Calculated properties

Bi2ScO4I (P4/mmm) by DFT (r2SCAN) => magnetic moment 0.00 μ_B/atom
NiGeSe (F-43m) by DFT (PBEsol) => volume per atom 16.6 Å³/atom
GaAsCl8 (F-43m) by r2SCAN+D4 => magnetic moment 0.00 μ_B/atom
NbO2Cl (Ama2) by r2SCAN, of the electrons alone, at long wavelengths => birefringence magnitude 0.299, optical index n 2.221
RbCrSe2 (R-3m) by r2SCAN+rVV10 (remark: the magnetic order is undecided) => magnetic moment 0.75 μ_B/atom
HfCuSn (P63mc) by DFT (r2SCAN) => lowest Drude plasma frequency in any crystal direction 2.30 eV, largest principal plasma frequency 4.81 eV, rms Fermi velocity 4.98 10⁵ m/s, resistivity × mean free path (ρλ) 23.1 10⁻¹⁶ Ω m², ρ × λ (best axis) 12.0 10⁻¹⁶ Ω m², (ρλ)_max (worst axis) 43.1 10⁻¹⁶ Ω m²
NbOBr2 (C2) by DFT (r2SCAN) => computed electronic band gap 1.12 eV
LiCu2VS4 (I-4), temperature: 300 by Boltzmann equation in PET-OMat (on a structure that the potential relaxed and DFT didn't) => direction-averaged lattice thermal conductivity at 300 K from the phonon BTE with a machine-learning interatomic potential 3.80 W/mK, MLIP-BTE lattice thermal conductivity κL in the best-conducting direction at 300 K 5.20 W/mK, lattice thermal conductivity along the least conductive direction at 300 K (BTE, machine-learned potential) 1.00 W/mK, ratio of κL along the most conductive direction to that along the least conductive at 300 K (Boltzmann transport, ML interatomic potential) 5.36, MLIP-BTE average κ_lat at 300 K with no isotope scattering 3.80 W/mK, MLIP-BTE average phonon linewidth normalized by frequency at 300 K 3.5 %
LaRu2In2B (P4/mmm) by isotropic Eliashberg theory in r2SCAN => Tc (iso. Eliashberg, r2SCAN) 0.0 K
NaCl-type LaSb by PBEsol, Reuss's bound at 300 K => PBEsol Reuss bulk modulus KR at 300 K 55.4 GPa; vs expt.: bulk modulus 71.5 GPa
Ba5Ca3Nb9O27 (R3) by DFT (r2SCAN) => ΔHf -3.08 eV atom⁻¹
Rb2Cd2SnSb (P4mm) by DFT (r2SCAN) => ρph(300 K) along the most conductive axis 25.41 μΩ·cm, electrical resistivity anisotropy ratio (max/min) 38.17, phonon-limited resistivity at 77 K from the Ziman formula (r2SCAN) 8.45 μΩ·cm, phonon-limited temperature coefficient of resistivity α (r2SCAN, 300 K) 0.34 % per K, electron transport lifetime τtr at 300 K (Drude model, r2SCAN) 14.7 fs, r2SCAN plasma frequency 2.98 eV
NaYO2 (P63/mmc) by hybrid DFT (HSE06) => ΔHf -2.86 eV atom⁻¹
BiSbIBr (C2/m) by r2SCAN+D4 => magnetic moment 0.00 μ_B/atom
LiSbF4 (P21) by DFT (PBEsol) => volume per atom 14.9 Å³/atom
WO3 (Pm) by r2SCAN+U => computed electronic band gap 2.08 eV; vs expt.: WO3 (P21/c): band gap 2.7 eV
TaMoS4 (Pm) by r2SCAN+rVV10 => theoretical density 6.01 g/cm³, energy above the convex hull of competing phases 10 meV atom⁻¹, cohesive energy Ec 5.53 eV atom⁻¹, DOS(EF) 0.35 per eV per atom
cubic perovskite SrPdH3 by PBEsol with the coupling to phonons => electronic heat capacity coefficient γel 2.04 mJ/(mol K²)
AcBiI (Cmcm) by vdW-DF3-opt2 => ΔHf -1.16 eV atom⁻¹
InAlSe3 (Cmc21) by HSE06+D3 => computed electronic band gap 2.06 eV
Li9Y (R-3m) by DFT (r2SCAN) => volume per atom 23.2 Å³/atom
rutile GeO2 (P42/mnm) by DD-r2SCANH with spin-orbit coupling => computed electronic band gap 4.98 eV; vs expt.: band gap 4.6 eV (rutile, single crystal, spectroscopic ellipsometry)
CaAl2Te4 (I-4) by r2SCAN+rVV10 => ΔHf -0.87 eV atom⁻¹
LiMgH3 (Pnma) by DFT (r2SCAN) => magnetic moment 0.00 μ_B/atom